Task: estimate the DFT-PBE result for MgCdZnO$_3$ (Cm) (+3% uniaxial strain along [001]).
Answer: calculated band gap 0.86 eV

Q: What does r2SCANh give for Sc$_2$O$_3$ (R$\bar{3}$c) (at 4 GPa)?
A: The calculated band gap is 5.76 eV.
In experiments on Sc2O3 (cubic, Ia-3) at ambient pressure, the band gap is 6.0 eV.

Task: estimate the PBE0@PBE result for Si$_3$Ge$_3$N$_8$ (Pm) (+2.4% biaxial strain in the (001) plane, other dimensions held).
Answer: calculated band gap 4.72 eV

Q: What does DFT (LDA) give for Na$_3$AlP$_2$ (C2/c) (-3% biaxial strain in the (001) plane)?
A: The calculated band gap is 1.38 eV.

Task: estimate the SCAN result for PdCo$_2$PtGe$_2$ (P$\bar{6}$m2).
Answer: calculated band gap 0.00 eV

Task: estimate the r2SCAN+rVV10 result for PtPdSe$_3$S (P2$_1$) (-1.5% uniaxial strain along [010]).
Answer: calculated band gap 0.59 eV

Task: estimate the DFT-HSE06 result for chalcopyrite CuTlSe$_2$ (+1.5% biaxial strain in the (001) plane, other dimensions held).
Answer: calculated band gap 0.00 eV

Task: estimate the PW91 result for ZrGe$_3$O$_8$ (Cm).
Answer: calculated band gap 2.19 eV

Task: estimate the DFT (LDA) result for cementite-type Cr$_3$C.
Answer: calculated band gap 0.00 eV

Q: What does DFT (LDA) give for Bi$_2$Sc$_2$Se$_3$Te$_3$ (Cm) (at 3 GPa) (remark: doubtful: the gap is so narrow that the bands may be crossed or inverted)?
A: The calculated band gap is 0.14 eV.

Task: estimate the LAK result for In$_2$Al$_3$As$_5$ (R3m).
Answer: calculated band gap 1.26 eV

Task: estimate the RPBE result for Sr$_2$In$_2$O$_5$ (Ima2) (on the lattice of Ba2In2O5).
Answer: calculated band gap 0.98 eV

Q: What does HSE06@PBE give for LaY3O6 (R3) (-1.5% biaxial strain in the (0001) plane, other dimensions held)?
A: The calculated band gap is 6.05 eV.

Task: estimate the DFT-PBEsol result for YScInN$_3$ (Cm) (+1.5% shear strain between [001] and [010]).
Answer: calculated band gap 0.92 eV

Q: What does DFT-PBE give for Sn$_3$PtS$_7$Se (R3m)?
A: The calculated band gap is 0.78 eV.

Task: estimate the PBE+D3(BJ) result for MoSTe (Cm) (+3% uniaxial strain along [001]).
Answer: calculated band gap 0.51 eV

Task: estimate the DFT-HSE06 result for diamond cubic Si (Fd$\bar{3}$m).
Answer: calculated band gap 1.18 eV
Experiment gives it a band gap of 1.11 eV (300 K).

Task: estimate the DFT-HSE06 result for MgZnTe$_2$ (P3m1) (+2% biaxial strain in the (0001) plane).
Answer: calculated band gap 1.90 eV

Q: What does PBEsol+SOC give for GaAl$_3$P$_2$As$_2$ (Pm)?
A: The calculated band gap is 1.15 eV.

Q: What does AM05 give for HfTiB$_2$ (P2$_1$/m) (+1% biaxial strain in the (001) plane)?
A: The calculated band gap is 0.00 eV.

Task: estimate the PW91 result for zinc-blende AlP (F-43m).
Answer: calculated band gap 1.57 eV
Experimentally, it has a band gap of 2.5 eV (sphalerite, 298 K).

Task: estimate the PBE0@PBE result for NaCl-type NaI.
Answer: calculated band gap 5.40 eV
Measurements on it find a band gap of 5.9 eV.

Q: What does DFT (LDA) give for rutile MgF2 (P42/mnm) (-3.6% biaxial strain in the (001) plane)?
A: The calculated band gap is 7.29 eV.
In the lab, unstrained MgF2 (P42/mnm) shows a band gap of 12.4 eV (reflectance).

Q: What does DFT-r2SCAN give for Ga$_2$NbSbO$_8$ (Cm)?
A: The calculated band gap is 3.27 eV.